{"compound": "Ba4Sn3O10", "space_group": "No. 139", "method": "DFT (LDA)", "calculated largest gap near E_F [eV]": 1.470, "calculated electronic gap between occupied and empty levels [eV]": 1.470}
{"compound": "In2Al3N5", "space_group": "R3m", "method": "PBEsol+D3(BJ)", "calculated largest gap near E_F [eV]": 0.991, "calculated electronic gap between occupied and empty levels [eV]": 0.991}
{"compound": "H6Cu3ZnO6Cl2", "space_group": "P-3m1", "system": "neutral O vacancy, 36-atom cell", "method": "vdW-DF2", "calculated largest gap near E_F [eV]": 1.557, "calculated electronic gap between occupied and empty levels [eV]": 0.268}
{"compound": "Sn2Ge3Se2Te3", "space_group": "R3m", "system": "neutral Ge vacancy (site 3 of 3), 40-atom cell", "method": "mBEEF", "calculated largest gap near E_F [eV]": 0.412, "calculated electronic gap between occupied and empty levels [eV]": 0.000}
{"compound": "ScInGa2N4", "space_group": "No. 12", "system": "Cd substitutional on Ga, substitution level 1/8", "method": "DFT (r2SCAN)", "calculated largest gap near E_F [eV]": 1.799, "calculated electronic gap between occupied and empty levels [eV]": 0.000}
{"compound": "CuF3", "space_group": "P6322", "system": "Cd substituting for Cu, 1 in 6", "method": "hybrid DFT (HSE06)", "calculated largest gap near E_F [eV]": 1.937, "calculated electronic gap between occupied and empty levels [eV]": 0.000, "net spin magnetic moment per cell [μ_B]": 1, "max. atomic spin moment m_s [μ_B]": 1.284}
{"compound": "YAuO2", "space_group": "No. 166", "method": "DFT (LDA)", "calculated largest gap near E_F [eV]": 2.558, "calculated electronic gap between occupied and empty levels [eV]": 2.558}
{"compound": "MgInSiN3", "space_group": "No. 9", "system": "Ge substitutional on Si, substitution level 1/8", "method": "DFT (r2SCAN)", "calculated largest gap near E_F [eV]": 2.445, "calculated electronic gap between occupied and empty levels [eV]": 2.445}
{"compound": "Mg2Zn4SeTe5", "space_group": "P3m1", "system": "neutral Zn-on-Te antisite (site 5 of 5), 36-atom cell", "method": "r²SCAN+D3(BJ)-ATM", "calculated largest gap near E_F [eV]": 0.628, "calculated electronic gap between occupied and empty levels [eV]": 0.000}
{"compound": "calcium titanate-type MgAl2O4", "system": "Fe substitutional on Mg, substitution level 1/6", "method": "RS-DDH", "remark": "doubtful", "calculated largest gap near E_F [eV]": 5.712}
{"compound": "ReCl3", "space_group": "R-3m", "system": "S substituting for Cl (site 3 of 3), 1 in 18", "method": "hybrid DFT (HSE06)", "remark": "doubtful: the cells may be in different spin or electronic states, so their differences needn't come from the stated change", "calculated largest gap near E_F [eV]": 1.311, "calculated electronic gap between occupied and empty levels [eV]": 1.311, "max. atomic spin moment m_s [μ_B]": 0.583}
{"compound": "Pb2HfTiO6", "space_group": "No. 8", "system": "neutral vacant Pb site (site 1 of 2), simulation box of 30 atoms", "method": "BLYP", "calculated largest gap near E_F [eV]": 2.789, "calculated electronic gap between occupied and empty levels [eV]": 0.000}
{"compound": "K2NaAg3C6N6", "space_group": "No. 162", "system": "neutral vacant N site, simulation box of 36 atoms", "method": "DD-RSH-CAM", "remark": "doubtful: the step to a band edge, which was taken from another method's bands, may not hold here", "calculated largest gap near E_F [eV]": 4.646, "calculated electronic gap between occupied and empty levels [eV]": 4.646}
{"compound": "SrPb2O2Cl2", "space_group": "No. 12", "method": "hybrid DFT (HSE06)", "calculated largest gap near E_F [eV]": 3.378, "calculated electronic gap between occupied and empty levels [eV]": 3.378}
{"compound": "K3GeSe3", "space_group": "No. 12", "system": "Ga substitutional on Ge, substitution level 1/4", "method": "r²SCAN+rVV10", "remark": "doubtful", "calculated largest gap near E_F [eV]": 1.652, "calculated electronic gap between occupied and empty levels [eV]": 0.000}
{"compound": "orthorhombic SnS", "space_group": "No. 62", "method": "PBE0", "calculated largest gap near E_F [eV]": 2.052, "calculated electronic gap between occupied and empty levels [eV]": 2.052, "measured": "band gap 1.08 eV (orthorhombic, single crystal, 300 K, indirect, optical absorption)"}
{"compound": "RhSi3As2", "space_group": "P1", "method": "r²SCAN+rVV10", "remark": "doubtful", "calculated largest gap near E_F [eV]": 0.652, "calculated electronic gap between occupied and empty levels [eV]": 0.652}
{"compound": "delafossite ScCuO2", "space_group": "No. 166", "method": "DSH", "calculated largest gap near E_F [eV]": 4.530, "calculated electronic gap between occupied and empty levels [eV]": 4.530, "measured": "optical gap 3.88 eV (3-layer polytype, powder, UV-vis absorption spectra)"}
{"compound": "wurtzite-derived ZnSiN2", "system": "Mg substitutional on Zn, substitution level 1/8", "method": "DD-RSH-CAM", "calculated largest gap near E_F [eV]": 5.635, "calculated electronic gap between occupied and empty levels [eV]": 5.635}
{"compound": "chalcopyrite CuGaSe2", "space_group": "No. 122", "system": "B substitutional on Ga, substitution level 1/10", "method": "hybrid DFT (HSE06)", "calculated largest gap near E_F [eV]": 1.565, "calculated electronic gap between occupied and empty levels [eV]": 1.565, "measured": "undoped CuGaSe2 (chalcopyrite, I-42d): band gap 1.7 eV (298 K)"}
{"compound": "Ag3In2GaSe6", "space_group": "No. 5", "method": "M05-2X", "calculated largest gap near E_F [eV]": 3.692, "calculated electronic gap between occupied and empty levels [eV]": 3.692}
{"compound": "CaIn2SnO6", "space_group": "No. 146", "system": "neutral vacant In site (site 1 of 2), simulation box of 30 atoms", "method": "DD-r²SCANH", "remark": "doubtful: the cell, or its vacuum, may be too small for this result", "calculated largest gap near E_F [eV]": 2.648, "calculated electronic gap between occupied and empty levels [eV]": 2.648, "max. atomic spin moment m_s [μ_B]": 0.860}
{"compound": "In6GaN7", "space_group": "No. 119", "system": "As substitutional on N (site 1 of 4), 7.14% As doping", "method": "CAM-B3LYP+SOC", "calculated largest gap near E_F [eV]": 2.748, "calculated electronic gap between occupied and empty levels [eV]": 2.748}
{"compound": "NbOI3", "space_group": "C2", "system": "Zr substituting for Nb, 1 in 6", "method": "DFT-PBEsol", "calculated largest gap near E_F [eV]": 0.613, "calculated electronic gap between occupied and empty levels [eV]": 0.000}